## BiCuTeBr2 in P-3m1
HSEsol results
calculated band gap Eg: 2.17 eV

## MnCl2 in P42/nmc
r2SCAN+U results
max. atomic moment: 4.34 μB
net magnetization: 0.00 T
magnetic energy difference ΔE = E_other − EFM (lowest-energy other order): -42.4 meV per magnetic atom

## GdPt2Cd5 in Amm2
DFT (r2SCAN) results
cell volume per atom: 21.3 Å^3/atom

## RbCaF3 in Pm-3m
r2SCAN0 results
cell volume per atom: 17.5 Å^3/atom
experiment: volume 17.56 Å³/atom (diffraction)